Computed values

DFT-PBE run on BiO6ScTi2 in No. 146 finished: calculated density = 6.088 g/cm^3, average nearest-neighbour interatomic distance = 2.067 Å, lattice parameter a = 5.440 Å, c-axis lattice parameter = 14.23 Å, ⟨dNN⟩ (Ti site, 3-fold coordination) = 2.019 Å
DFT-PBE run on antifluorite Ag2Te in Fm-3m finished: calculated density = 7.484 g/cm^3, average nearest-neighbour interatomic distance = 2.914 Å, lattice parameter a = 6.729 Å, ⟨dNN⟩ (Te site, 8-fold coordination) = 2.914 Å [measured: density 8 g/cm³ (β, cubic, X-ray), a = 6.57 Å (α, fcc, high-temperature phase, 423-1075 K)]
DFT-PBEsol run on NaCl-type AgCl finished: calculated density = 5.896 g/cm^3, average nearest-neighbour interatomic distance = 2.723 Å, lattice parameter a = 5.445 Å, ⟨dNN⟩ (Ag site, 6-fold coordination) = 2.723 Å [measured: density 5.56 g/cm³ (face centered cubic), a = 5.549 Å (chlorargyrite, rock salt, 299 K, X-ray diffraction)]
DFT-r2SCAN run on WMoO5 in I4mm finished: calculated density = 4.825 g/cm^3, average nearest-neighbour interatomic distance = 1.870 Å, lattice parameter a = 5.236 Å, c-axis lattice parameter = 9.034 Å, ⟨dNN⟩ (W site, 5-fold coordination) = 1.879 Å
DFT-r2SCAN run on TlHg3 in Pm-3m (remark: doubtful) finished: calculated density = 12.15 g/cm^3
DFT-PBEsol run on N7Sc5Y2 in No. 12 finished: calculated density = 4.907 g/cm^3, average nearest-neighbour interatomic distance = 2.241 Å, lattice parameter a = 10.76 Å, cell length b = 3.242 Å, c-axis lattice parameter = 9.761 Å, conventional-cell β = 95.79 °
DFT (LDA) run on ordered Al0.5Ga0.5As in No. 31 finished: calculated density = 4.580 g/cm^3, average nearest-neighbour interatomic distance = 2.436 Å
DFT-PBEsol run on fct CoPt (remark: not the ground state; doubtful: the run may have ended in a false, metastable or unconverged electronic or spin state) finished: calculated density = 16.39 g/cm^3, average nearest-neighbour interatomic distance = 2.617 Å, lattice parameter a = 2.659 Å, c-axis lattice parameter = 3.640 Å, ⟨dNN⟩ (Co site, 12-fold coordination) = 2.631 Å [measured: a = 2.691, c = 3.684 Å (diffraction); CoPt (phase not stated): density 15.74 g/cm³ (annealed, partially ordered)]